DFT results

InGaN2 [No. 156], -1% biaxial strain in the (0001) plane by HSE06@PBE => computed band-gap energy 1.18 eV [experiment: In0.5Ga0.5N (alloy, wurtzite, P63mc): band gap = 1.75 eV (film, 295 K, optical absorption)]
Hf4Zr2NbN7 [No. 12], +3% uniaxial strain along [001] by PBE => a 13.98 Å, b lattice parameter 3.178 Å, lattice parameter c 8.078 Å, volumetric mass density 10.90 g/cc, mean distance to the closest neighbouring atom 2.240 Å, shortest Zr nearest-neighbour distance 2.267 Å
rutile platinum dioxide by SevenNet-l3i5 (machine-learned potential) => E_f -0.43 eV atom⁻¹ [experiment: PtO2 (phase not stated): formation enthalpy = -133.3 kJ/mol]
KLaTi2O6 [No. 38] by SevenNet-0+D3(BJ) (machine-learned potential) => bulk modulus K 147 GPa
niobium monocarbide [No. 216] by PBE => elastic constant C44 72.32 GPa, polycrystalline Poisson's ratio ν (Hill average) 0.354, speed of sound (longitudinal, polycrystalline) 6.959 km s⁻¹, polycrystalline transverse sound velocity 3.310 km s⁻¹, elastic Debye temperature θ_D 456.7 K [experiment: NbC (Fm-3m): Debye temperature = 790 K (calorimetric, T³ term of the low-temperature heat capacity); NbC (fcc, Fm-3m): Poisson's ratio = 0.21]
titanium disulfide [No. 164], +1% biaxial strain in the (0001) plane by LDA => volume per atom 17.5 A^3/atom [experiment: unstrained TiS2 (P-3m1): volume = 18.96 Å³/atom (diffraction)]
VFe2Co [No. 123], -1.5% uniaxial strain along [100] by MACE-MPA-0 (machine-learned potential) => volume per atom 11.8 A^3/atom
B2 AuCd [Pm-3m] by PBE => volume per atom 19.4 A^3/atom [experiment: volume = 18.30 Å³/atom (diffraction)]
NaCo2SbO4 [No. 129] by PBE+U => volume per atom 15.4 A^3/atom
MgZnSe2 [No. 156] by SevenNet-0 (machine-learned potential) => softest optical mode frequency at q = 0 (negative if unstable) 58.11 cm-1
TiMo [No. 65], +1.12% shear strain between [100] and [010] by PET-OMAD-S (machine-learned potential) => elastic strain energy 0.178 meV/atom, shearing stress 0.353 GPa
wurtzite aluminum nitride [No. 186] by PBEsol => computed band-gap energy 4.27 eV [experiment: band gap = 6.2 eV (wurtzite, 298 K)]